According to optB88-vdW, AlGaAsSb (P3m1) ((0001) in-plane biaxial strain of -1%) has a volume of 26.5 Å^3/atom.
According to DFT-LDA, WSTe (P63mc) has a volume of 20.1 Å^3/atom.
At the SevenNet-0 (machine-learned potential) level, PbSrS2 (R-3m) shows a volume of 27.7 Å^3/atom.
At the GGA-PBEsol level, SiGe3 (P-6m2) shows a volume of 22.2 Å^3/atom.
At the PBE+U level, KV4O9 (Pmn21) shows a volume of 12.6 Å^3/atom.
At the GGA-PBEsol level, VNbC2 (P-6m2) (-3% biaxial strain in the (0001) plane) shows a volume of 9.6 Å^3/atom.
At the GGA-PBE level, WReO6 (P4/mmm) (at 3 GPa) shows a volume of 13.4 Å^3/atom.
At the AM05 level, CoNiSnSi (P4mm) (-0.5% biaxial strain in the (001) plane) shows a volume of 13.4 Å^3/atom.
At the PET-MAD-S 1.6+D3(BJ) (machine-learned potential) level, PbSiAs2 (R3m) (at 6 GPa) shows a volume of 22.7 Å^3/atom.
According to PET-OMat-S+D3(BJ) (machine-learned potential), BaI2 (Pnma) has a volume of 41.6 Å^3/atom. When it is measured, the volume is 42.18 Å³/atom (diffraction).
According to r2SCAN meta-GGA, Ag2CuSn (Pm) (-1.2% biaxial strain in the (001) plane) has a volume of 17.3 Å^3/atom.
At the PET-OMat-S (machine-learned potential) level, Ni2Pt5CoFe2 (P4mm) ((100) in-plane biaxial strain of -1%) shows a volume of 13.3 Å^3/atom.
According to MACE-MPA-0 (machine-learned potential), TiHfPb2O6 (Fm-3m) has a volume of 13.4 Å^3/atom.
At the rigid-ion Morse (force field) level, Sn2Zn4SiGeO12 (R3) (under 2.5 GPa) shows a volume of 9.9 Å^3/atom.
According to PET-OMat-S (machine-learned potential), Al4InP3As2 (R3m) ((0001) in-plane biaxial strain of +0.8%) has a volume of 23.2 Å^3/atom.
At the GGA-PBEsol level, SiSn (P63mc) shows a volume of 26.9 Å^3/atom.
At the GGA-PBE level, gamma-AlTi (under 6 GPa) shows a volume of 15.4 Å^3/atom.
At the GGA-PBEsol level, alpha-quartz SiO2 (P3_221) ((0001) in-plane biaxial strain of -1%) shows a volume of 12.7 Å^3/atom. When unstrained SiO2 (P3221) is measured, the volume is 12.55 Å³/atom (diffraction).
According to GFN1-xTB (tight binding), In5P4Sb (R3m) ((11-20) in-plane biaxial strain of -1%) has a volume of 27.5 Å^3/atom.
According to GGA-PBEsol, Ge3Si5 (P3m1) (-1.5% biaxial strain in the (0001) plane) has a volume of 20.6 Å^3/atom.
According to GGA-PBE, NiPdCoRu (Pmmm) ((001) in-plane biaxial strain of +1.5%) has a volume of 13.2 Å^3/atom.
At the rVV10 level, MnPbCl6 (Pmma) shows a volume of 26.7 Å^3/atom.
According to MACE-MPA-0+D3(BJ) (machine-learned potential), InF3 (Pm-3m) ((110) in-plane biaxial strain of -1%) has a volume of 18.3 Å^3/atom. Experiment gives unstrained InF3 (R-3c) a volume of 15.19 Å³/atom (diffraction).
At the MACE-MPA-0 (machine-learned potential) level, Mo3ZnLa2O10 (I-4m2) shows a volume of 13.7 Å^3/atom.
At the PBE+U level, MnHf9O20 (C2/m) shows a volume of 12.4 Å^3/atom.
According to SCAN, TiMg4SiO8 (F-43m) has a volume of 9.9 Å^3/atom.
At the WC level, MoHfCN (P3m1) ((0001) in-plane biaxial strain of +3%) shows a volume of 11.3 Å^3/atom.
According to GGA-PBEsol, Ru2GeSi (P2_1) ((001) in-plane biaxial strain of +1.5%) has a volume of 13.7 Å^3/atom.
According to PET-OMat-S (machine-learned potential), MoTiN2O2 (C2/m) has a volume of 12.8 Å^3/atom.
According to rev-vdW-DF2, CuO (Cmce) has a volume of 10.3 Å^3/atom. In the lab, CuO (C2/c) shows a volume of 10.13 Å³/atom (diffraction).
At the GFN1-xTB (tight binding) level, Al5P2As3 (I-4m2) (+1% axial strain in the [100] direction) shows a volume of 21.6 Å^3/atom.
At the DFT-LDA level, PtMoS2Te2 (P-6m2) shows a volume of 20.6 Å^3/atom.